{"compound": "clinopyroxene MgGeO3", "space_group": "C2/c", "system": "+3.6% uniaxial strain along [001], other dimensions held", "method": "r2SCAN", "theoretical band gap [eV]": 3.1, "experiment": "unstrained MgGeO3 (Pbca): optical gap 5.68 eV (polycrystal, 295 K, diffuse reflectance)"}